Computed values

crystal, space group, system, functional, remark, Debye temperature from elastic constants [K], expt.
tetragonal Br2HK, No. 140, -, DFT-PBEsol, -, 169.2, -
orthorhombic MoPt3, No. 47, -, MEAM (force field), -, 259.4, -
HfWTi2Si4, Pmm2, -, DFT-r2SCAN, -, 415.5, -
ZrPd2In, P4/mmm, -, DFT-HSE06, -, 250.9, "ZrPd2In (Heusler, Fm-3m): Debye temperature 236 K (ceramic, calorimetric, specific heat)"
Zr4Ta4SiGe3, Pm, -, DFT-PBEsol, -, 381.2, -
rhombohedral CaLa2O6Pb, No. 148, -, DFT-PBEsol, -, 349.2, -
NbPt2Ni, I4/mmm, -, GAM, -, 369.4, -
orthorhombic CaClCs2I3, No. 71, -, DFT-r2SCAN, -, 120.5, -
orthorhombic AlAsGa3P3, No. 25, -, GFN1-xTB (tight binding), -, 363.6, -
Rb4ZrTiSb4, I222, -, DFT-PBEsol, -, 120.8, -
monoclinic NbTa2W8, No. 12, -, DFT-r2SCAN, -, 349.3, -
orthorhombic Al5As5InN, No. 25, -, SevenNet-l3i5+D3(BJ) (machine-learned potential), -, 316.3, -
monoclinic AgScSrTe3, No. 12, -, MACE-MPA-0+D3(BJ) (machine-learned potential), -, 204.6, -
monoclinic CdCs4MgSi2, No. 12, -, DFT-PBEsol, -, 120.6, -
trigonal C2GaInO2Y2, No. 156, -, DFT-r2SCAN, -, 502.2, -
L12 In3U, -, -, DFT-r2SCAN, not the ground state, 233.3, "Debye temperature 174 K (AuCu3 type, powder, 0 K, calorimetric, approximate, not corrected for antiferromagnetic contribution, low-temperature specific heat)"
gamma′-trinickel aluminide, -, -, DFT-PBEsol, -, 522.1, "Debye temperature 462 K (from elastic constants, from measured elastic moduli)"
NbCo2Al, P4/mmm, -, DFT-r2SCAN, -, 515.4, -
CuPbSeF, P4/nmm, -, DFT-PBEsol, -, 204.5, -
orthorhombic Ge2NbSi4W2, No. 42, -, DFT-PBEsol, -, 561.4, -
Al5PAs3Sb, Imm2, on the lattice of Ga5PAs3Sb, DFT-r2SCAN, -, 398.2, -
La4SbP2Te, P2/m, on the lattice of La4SbP2Se, DFT-r2SCAN, -, 281.3, -
monoclinic PtTi5, No. 12, cell parameters taken from V5Pt, DFT-PBEsol, -, 297.1, -
tetragonal AsNiPt5, No. 123, -, PET-OMat-S (machine-learned potential), -, 256.4, -